Computed values

Crystal	Symmetry	Case	Theory	Remark	Largest atomic spin magnetic moment [μ_B]	expt.
Cs3PdH5	#127	neutral Cs monovacancy (VCs) (10-fold site), 36-atom supercell	PBEsol	-	0.227	-
RuRhCoAl	#156	-	HSE06	-	2.342	-
CuF3	P6322	neutral O interstitial, 24-atom cell	r²SCAN+D3(BJ)-ATM	-	1.130	-
1T-VSe2	P-3m1	-	HSE06+D3(BJ)	-	1.345	-
NpOS	#129	(100) surface, 5.6 Å slab	PBEsol	-	2.921	-
Ca5VO6	#12	-	BEEF-vdW	not the ground state	2.540	-
Cs2Na3LiAs2	Pm	Pb substituting for Na (next to 3 As, 1 Li and 2 Na), 1 in 12	TASK	-	0.183	-
Fr2LuAgBr6	#225	neutral H in an interstitial position (H_i), 30-atom supercell	r2SCAN	doubtful	0.801	-
ScNiF5	#15	-	r²SCAN+rVV10	not the ground state	1.764	-
bismuth oxyselenide	#139	Nb substitutional on Bi (NbBi), 1-in-10 replacement	r2SCAN	doubtful	0.959	-
Sr2ScRuO6	#12	neutral Sc antisite on the Sr site (ScSr), 30-atom supercell	r2SCAN	not the ground state	1.589	-
TiMnCoGe	F-43m	(110) surface, 6.1 Å film	r2SCAN	doubtful	3.617	-
CoBiAsO5	#2	-	SCAN+rVV10	-	2.702	-
LiSrCrF6	P312	-	PBEsol	-	2.797	-
double perovskite Ba2MoNiO6	-	-	optPBE-vdW	not the ground state	1.579	ordered moment 2.04 μB (for Ni, neutron powder diffraction)
CuAuF5	#15	Cr substitutional on Cu (CrCu), 1-in-4 replacement	rVV10	doubtful: differences from other cells or methods may come from unequal k-meshes, smearings or other settings	2.385	-